Calculated properties

hexagonal Ti2Cu3Ag [P-6m2] / HSE / volume 14 Å³/atom
rhombohedral Mg2TiGeSe6 [R3] / r²SCAN / volume 23 Å³/atom
orthorhombic CsH2I [Pmmn] / r²SCAN / volume 32 Å³/atom
monoclinic Ge2Te5 [C2/m] / GGA-PBEsol / volume 30 Å³/atom
rhombohedral InGa6Sb7 [R3m] / r²SCAN / volume 30 Å³/atom
rhombohedral MgZn4O5 [R3m] / PBEsol+D4 / volume 12 Å³/atom
MgAl2F8 [C2/m] / PET-MAD-S 1.6+D3(BJ) (machine-learned potential) / volume 14 Å³/atom
orthorhombic CsRhS2 [Immm] / GGA-PBEsol / volume 28 Å³/atom
TiMoPtAl5 [Pmm2] / GGA-PBEsol / volume 15 Å³/atom
tetragonal Ge5SSe2Te2 [I4mm] / HSE / volume 24 Å³/atom
cubic NaSrSb [F-43m] / GGA-PBEsol / volume 36 Å³/atom
wurtzite ZnTe [P63mc], biaxial ε_∥ = -1.2%, (10-10) plane / PET-MAD-S 1.6 (machine-learned potential) / volume 28 Å³/atom; vs experiment: unstrained ZnTe (P63mc): volume 27.59 Å³/atom (diffraction)